PBE predicts that Cu substituting for Pd in PtPdSi [I-4m2] (1 in 8) has a unit-cell edge length a of 4.049 angstrom, a unit-cell parameter c of 5.718 angstrom, a mean distance between the dopant and its 4 nearest neighbours of 2.469 angstrom and a per-atom volume change ΔV/V<sub>0</sub> of -0.459 %. PBEsol predicts that CaAl<sub>2</sub>Si<sub>2</sub> [P-3m1] has a unit-cell edge length a of 4.131 angstrom, a unit-cell parameter c of 6.983 angstrom, a mass per unit volume of 2.417 g/cc, an average nearest-neighbor distance of 2.602 angstrom and a separation of the closest pair of atoms of 2.502 angstrom. As measured, it has a = 4.137, c = 7.131 Å (trigonal CaAl2Si2-type, 298 K, single crystal X-ray diffraction). PBEsol gives Cu<sub>Mn</sub> in Na<sub>2</sub>Mn<sub>2</sub>AsSb [P4mm] (doped with 25% copper) (remark: not the ground state) a unit-cell edge length a of 4.161 angstrom, a unit-cell parameter c of 7.253 angstrom, a mean distance between the dopant and its 8 nearest neighbours of 2.758 angstrom and a per-atom volume change ΔV/V<sub>0</sub> of 8.360 %. PBE predicts that S<sub>P</sub> in InAlPAs [P3m1] (site fraction 1/9) has a unit-cell edge length a of 4.120 angstrom, a unit-cell parameter c of 6.806 angstrom, a mean distance between the dopant and its 4 nearest neighbours of 2.587 angstrom and a per-atom volume change ΔV/V<sub>0</sub> of 0.799 %.